CuScGaO₄ in No. 160 / BLYP / density of states within about 0.2 eV of the Fermi level: 0.440 states/eV per atom / spin polarisation near the Fermi level: -67.52 % / largest spin moment on one atom: 0.506 μB
Pb₂SnTiO₆ in No. 99 / LDA (remark: doubtful) / electron effective mass: 0.74 electron masses
SbB₂N₃ in No. 63, 4 GPa / HSE06@PBE / calculated band gap: 0.90 eV
TiNb₂CN₂ in No. 156, +1.2% strain applied along the [11-20] axis / SevenNet-l3i5 (machine-learned potential) / energy relative to the unstrained cell: 1.295 meV/atom / uniaxial stress, positive in tension: 3.212 GPa
WVN₂ in No. 123 / SevenNet-l3i5 (machine-learned potential) / formation energy: -0.45 eV per atom
PbCd₅S₂Se₄ in No. 8 / PBEsol / formation energy: -0.51 eV per atom
CsKCdSe₂ in No. 115 / r2SCAN / lowest optical phonon at the zone centre (negative if imaginary): 48.67 cm⁻¹
Hg₂Mg₃S₄Se in No. 160, (0001) in-plane biaxial strain of -2% / PW91 / hole mass (harmonic mean over directions): 0.240 m_e / energy relative to the unstrained cell: 5.633 meV/atom / mean in-plane stress, positive in tension: -1.764 GPa
Sc₂TiSiO₇ in No. 8, +1% strain applied along the [100] axis / PBEsol / volume: 12.3 Å³ per atom
La₂PtAuAl₆ in No. 8, 1 GPa / PBEsol / lattice constant a: 11.58 Å / lattice constant b: 4.324 Å / lattice constant c: 8.659 Å / density: 6.866 g/cm³ / mean distance to the nearest neighbour: 2.620 Å / shortest distance from Au to its first shell of neighbours: 2.484 Å
LiIr in P-6m2 / PBEsol (remark: doubtful) / density of states within about 0.2 eV of the Fermi level: 0.571 states/eV per atom
PbLaScO₄ in No. 107 / SevenNet-0 (machine-learned potential) / volume: 15.2 Å³ per atom
Ni₃AgCu₂Bi₂ in No. 25 / SevenNet-0 (machine-learned potential) / volume: 16.6 Å³ per atom
BaMnAsCl in No. 8 / rev-vdW-DF2 / volume: 28.9 Å³ per atom
BaCa₂F₆ in No. 164, (0001) in-plane biaxial strain of -0.8% / HSE06@PBE / calculated band gap: 8.86 eV
Ag2FeNi3O8 in R-3m / LDA / formation energy: -1.03 eV per atom
B2 RuV / LDA (VWN) / density of states within about 0.2 eV of the Fermi level: 1.649 states/eV per atom / mean Fermi velocity: 2.904 10⁵ m/s
Cd₄SSeTe₂ in No. 6, (001) in-plane biaxial strain of -3% / PBEsol / volume: 29.3 Å³ per atom
Be3NBi in Pmmm / PET-OMat-S (machine-learned potential) / lowest optical phonon at the zone centre (negative if imaginary): 94.80 cm⁻¹
CoNi₃Si₄ in No. 6, (010) in-plane biaxial strain of +4.5% / PBEsol / density of states within about 0.2 eV of the Fermi level: 0.370 states/eV per atom / energy relative to the unstrained cell: 15.11 meV/atom / mean in-plane stress, positive in tension: 4.756 GPa
Sr₃ZrTi₂O₉ in No. 123, (001) in-plane biaxial strain of +3% / PBE (remark: doubtful) / energy relative to the unstrained cell: 22.70 meV/atom
Li2SnO2 in P-3m1 / PBE / hole mass (harmonic mean over directions): 0.975 m_e
PbTiO2S in Amm2 / PBE / hole mass (harmonic mean over directions): 0.262 m_e
TiWO₅ in No. 107, 5 GPa / PBE / volume: 17.1 Å³ per atom
Rb2MnSe2 in Ibam / PET-OMat-S (machine-learned potential) / volume: 34.3 Å³ per atom; vs measured: volume 33.13 Å³/atom (diffraction)
Sr2MgSn2O7 in P-421m / SevenNet-0 (machine-learned potential) / lowest optical phonon at the zone centre (negative if imaginary): -65.35 cm⁻¹
YAl₄N₅ in No. 166 / PET-OMat-S (machine-learned potential) (remark: without LO-TO splitting) / highest zone-center phonon: 764 cm⁻¹
PdAu in R-3m / AM05 / volume: 15.8 Å³ per atom
HfTiSi₄ in No. 38, -0.75% strain applied along the [100] axis / revPBE / volume: 15.6 Å³ per atom
Au₂AgGa in No. 187 / PBE / density: 13.37 g/cm³ / mean distance to the nearest neighbour: 2.782 Å / lattice constant a: 3.036 Å / lattice constant c: 8.891 Å / mean distance from the Ga site to its 12 nearest neighbours: 2.884 Å
La₂CdTe₄ in No. 122 / PBE / density: 6.556 g/cm³ / mean distance to the nearest neighbour: 3.061 Å / lattice constant a: 9.486 Å / lattice constant c: 10.14 Å / mean distance from the Te site to its 4 nearest neighbours: 3.232 Å
cubic ZrO₂ / PBEsol / Poisson's ratio (Hill average): 0.311 / longitudinal speed of sound in a polycrystal: 7.989 km/s / transverse speed of sound in a polycrystal: 4.187 km/s / elastic Debye temperature: 630.0 K; vs measured: Poisson's ratio 0.31 (cubic, 298 K); ZrO2 (phase not stated): longitudinal speed of sound 7020 m/s, or 7.02 km/s (ceramic, sample density 5.70 g/cm3), transverse speed of sound 3660 m/s (ceramic, sample density 5.70 g/cm3)